r2SCAN meta-GGA predicts that S_N (site 2 of 2) in Mg₃HfTi₂N₆ (magnesium hafnium titanium nitride) (C2/m) (1 of 18 replaced) has a lattice constant a of 5.376 Å, a unit cell dimension b of 9.308 Å, a length of lattice vector c of 5.402 Å, an avg. dopant–NN distance (6 neighbors) of 2.387 Å and a relative change in volume per atom of 3.594 %. r2SCAN meta-GGA gives As_Sb in ordered In₀.₇₅Al₀.₂₅P₀.₇₅Sb₀.₂₅ (Pm) (1 of 4 replaced) a lattice constant a of 7.253 Å, a unit cell dimension b of 4.182 Å, a length of lattice vector c of 7.292 Å, an avg. dopant–NN distance (4 neighbors) of 2.563 Å and a relative change in volume per atom of -1.522 %. r2SCAN+D3(BJ) predicts that Ga_Hg in Hg₂ZnS₃ (mercury zinc sulfide) (C2) (25% Ga doping) has a lattice constant a of 6.401 Å, a unit cell dimension b of 4.437 Å, a length of lattice vector c of 8.987 Å, an avg. dopant–NN distance (2 neighbors) of 2.398 Å and a relative change in volume per atom of -3.548 %. r2SCAN+D3(BJ) gives laitakarite (Bi₄Se₃) a lattice constant a of 4.271 Å and a length of lattice vector c of 40.67 Å. Experimentally, it has a = 4.27, c = 40 Å (diffraction).